Zr4PdPt3Ge4 (Pm) | LDA (VWN) | calculated bandgap: 0.00 eV
Ni3Au4 (I4/mmm), +2.4% uniaxial deformation along [100], cell otherwise fixed | PBEsol+DMFT | calculated bandgap: 0.00 eV
Hf3TiN2 (Amm2), +1% biaxial strain in the (001) plane | rSCAN | calculated bandgap: 0.00 eV
Ba3VN3 (Cmcm) | HSE06 | calculated bandgap: 0.87 eV
C11H20N2Te3 (P1) | rVV10 | calculated bandgap: 1.02 eV
GdSbO4 (I41/a) | HSE06 | calculated bandgap: 4.21 eV
Na4TeO5 (I4) | SCAN | calculated bandgap: 2.29 eV
CuAl2O4 (Fd-3m), +1% uniaxial strain along [001], other dimensions held | r2SCAN | calculated bandgap: 0.00 eV
YZrNO2 (I212121), at a pressure of 8 GPa | mBJ | calculated bandgap: 3.24 eV
KTaO3 (Cmmm) | MS2 | calculated bandgap: 2.42 eV; vs experiment: KTaO3 (perovskite, Pm-3m): band gap 3.6 eV
Cu4Ge2TeSSe4 (Cm), (010) plane strained biaxially by -3% | r2SCAN | calculated bandgap: 0.18 eV
Mg2Ti2Ir2InAl (P-4m2), (001) plane strained biaxially by -0.5% | LAK | calculated bandgap: 0.97 eV
MgTiTe2 (P63/mmc) | PBEsol+DMFT | calculated bandgap: 0.00 eV
C2As2F12N2Te4 (P21/c), at 2 GPa | BEEF-vdW | calculated bandgap: 1.48 eV
Ba4SiGe3N8 (P-4) | HSE06 | calculated bandgap: 3.62 eV
RbIBr2 (R-3m), uniaxial strain ε = +2.4% along [0001] | r²SCANh+SOC | calculated bandgap: 2.66 eV
Mg4ZnTe5 (R-3m) | WC | calculated bandgap: 0.00 eV
Ti5Mo4Ni (P4/mmm) | HISS | calculated bandgap: 0.00 eV
CaPuO4 (R-3m) | HSE06 (remark: doubtful) | calculated bandgap: 0.00 eV
HfMoCN (P3m1), keeping the NbMoCN lattice | r2SCAN | calculated bandgap: 0.00 eV
Sn2TiO4 (P42/mbc), +4.5% biaxial strain in the (001) plane | SCAN | calculated bandgap: 1.49 eV; vs experiment: Sn2TiO4 (P42/mbc): optical gap 1.5 eV (roughly, the onset of the photovoltage, at an unstated temperature, by surface photovoltage spectroscopy, on a powder)
GdOH (R-3m), (0001) plane strained biaxially by +3% | DD-r²SCANH (remark: doubtful: the k-points may have missed a band edge, or a crossing of bands) | calculated bandgap: 4.50 eV
Mg2ScTaO6 (R3) | r2SCAN | calculated bandgap: 4.89 eV
AuAg6 (R-3m), at 5 GPa | LDA | calculated bandgap: 0.00 eV